Simulation summary

Formula, Space group, Case, Method, Remark, Volume [Å³/atom], experimental value
Zr2PdNiZn2In2, "P-4m2, no. 115", -, HISS, -, 17.0, -
Bi3S3O2, "I4/mmm, no. 139", uniaxial strain ε = -3% along [100], PET-OMAD-S+D3(BJ) (machine-learned potential), -, 19.4, unstrained Bi3S3O2 (I4/mmm): volume = 20.31 Å³/atom (diffraction)
HfTi2O, "Cmmm, no. 65", -, DFT-PBEsol, -, 14.1, -
chalcopyrite AgGaS2, I-42d, -, SevenNet-l3i5 (machine-learned potential), -, 22.2, volume = 21.30 Å³/atom (diffraction)
CdZnSSe, "Pmm2, no. 25", (001) plane strained biaxially by +2.4%, DFT-PBEsol, -, 23.8, -
Ga6N2P3As, "P3m1, no. 156", -, DFT-PBEsol, -, 17.5, -
TlBiS2, "R-3m, no. 166", at 1 GPa, DFT (LDA), -, 24.8, "TlBiS2 (R-3m) at ambient pressure: volume = 26.59 Å³/atom (295 K, diffraction)"
calcite-type GaBO3, "R-3c, no. 167", -, DFT-PBEsol, -, 8.6, "volume = 8.53 Å³/atom (100 K, diffraction)"
HfPtSi, "Imm2, no. 44", -, DFT-PBEsol, -, 16.2, HfPtSi (Pnma): volume = 15.91 Å³/atom (diffraction)
Nb2Ag, "C2/m, no. 12", -, DFT-PBEsol, -, 17.1, -
NiSnSb, F-43m, -, DFT (r2SCAN), -, 20.9, -
Ba2NiCuAs2, P-6m2, -, DFT-PBEsol, -, 23.6, -
LiGeTaO5, "C2/c, no. 15", -, DFT-PBEsol, -, 12.0, volume = 12.59 Å³/atom (diffraction)
In2AlN3, I-4m2, -0.75% biaxial strain in the (001) plane, DFT (r2SCAN), -, 13.6, -
SrMn2As2, "P-3m1, no. 164", -, HISS, not the ground state; doubtful: it relaxed to a cell whose proportions differ from the given one's by over 8%, 24.7, -
La6As3P, "Cm, no. 8", uniaxial strain ε = +1.5% along [100], hybrid DFT (HSE06), -, 33.6, -
SiSTe, R-3m, -, r2SCAN+D3(BJ), -, 22.5, -
CsNa2Bi, "Pmmn, no. 59", uniaxial strain ε = -0.5% along [010], HSE12s, -, 40.7, -
Al2Ru, P4/mmm, -, DFT-PBEsol, -, 13.8, -
Si2GeSn, "P3m1, no. 156", (10-10) plane strained biaxially by -1%, PET-OMat-S (machine-learned potential), -, 24.4, -
ScSnTe3, P-31m, -, r2SCAN+D3(BJ), -, 33.4, -
Hg2Zn4TeSSe4, "C2, no. 5", -, hybrid DFT (HSE06), -, 25.5, -
Ga2GeS, "I-42d, no. 122", -, GAM, -, 24.4, -
KSe, Cmce, -, DFT-PBEsol, -, 33.5, -